Q: What does DFT-HSE06 give for Cu2AlBSe4 (I-4)?
A: The computed E_g is 2.7 eV.

Q: What does PET-OMat-S (machine-learned potential) give for sodium tantalum bismuth oxide (Na2TaBiO6) (R3) (+1.6% biaxial strain in the (0001) plane)?
A: The mean atomic volume is 13 Å³ per atom.

Task: estimate the DFT (LDA) result for BeZnTeSe (Cc).
Answer: mean atomic volume 21 Å³ per atom

Q: What does DFT-PBEsol give for BaGeF4 (P4/mmm)?
A: The hole eff. mass (directional harmonic avg.) is 2.383 m₀.

Q: What does DFT-r2SCAN give for HfZr3Cu2 (P4mm)?
A: The basal-plane resistivity due to electron-phonon scattering at 300 K is 31.56 μΩ-cm, the c-axis resistivity due to electron-phonon scattering at 300 K is 46.95 μΩ-cm, the electron-phonon mass enhancement parameter λ is 0.374 and the mean free path of electrons at 300 K is 6.059 nm.

Q: What does DFT-r2SCAN give for ringwoodite (dimagnesium silicate) (-1.5% uniaxial strain along [111])?
A: The mean atomic volume is 9 Å³ per atom.
In the lab, unstrained Mg2SiO4 (Fd-3m) shows a volume of 9.36 Å³/atom (diffraction).

Task: estimate the vdW-DF3-opt1 result for 1T-HfSe2 (P-3m1) (-1.6% uniaxial strain along [1-100]).
Answer: mean atomic volume 24 Å³ per atom

Task: estimate the PBEsol+DMFT result for Ca2Pd2CoNiP4 (C222).
Answer: maximum long-time d-shell magnetic moment in the paramagnetic phase 0.703 μB, max. d-shell μ_inst 1.493 μB and quasiparticle mass renormalisation 1.778

Q: What does r2SCAN+SOC give for ZrS (Cmcm)?
A: The density of electronic states g(E) within roughly 0.4 eV on either side of the Fermi level is 0.389 states/eV per atom.

Q: What does DFT-r2SCAN give for In2Al3N2Sb3 (R3m)?
A: The mass per unit volume is 5.048 g/cm^3, the ⟨d_NN⟩ is 2.301 Å, the length of lattice vector a is 3.973 Å, the unit cell dimension c is 50.81 Å and the avg. NN distance at the N site (4 neighbors) is 2.257 Å.

Q: What does DFT-PBEsol give for VPt (P4/mmm)?
A: The speed of sound (shear waves, polycrystal) is 3.255 km s⁻¹ and the Debye temperature (elastic) is 449.6 K.

Q: What does DFT-HSE06 give for 3R-silver gallate (-3% uniaxial strain along [0001])?
A: The computed E_g^dir is 3.833 eV.
In the lab, unstrained AgGaO2 (β, cristobalite structure, Pna21) shows a band gap of 2.18 eV.

Q: What does Stillinger-Weber (force field) give for Cd3Hg3Se2TeS3 (Cm)?
A: The B_0 is 57 GPa.

Q: What does GAM give for aluminium orthovanadate (AlVO4) (Cmcm) (remark: doubtful)?
A: The electron effective mass m* is 2.50 m₀.

Q: What does PET-OMat-S (machine-learned potential) give for CsRbH2S2 (Pm) (-0.75% biaxial strain in the (100) plane) (remark: without LO-TO splitting)?
A: The top zone-centre optical mode is 2598 cm⁻¹.

Task: estimate the SCAN+rVV10 result for BiSb3S6 (Pm).
Answer: formation energy per atom -0.3 eV atom⁻¹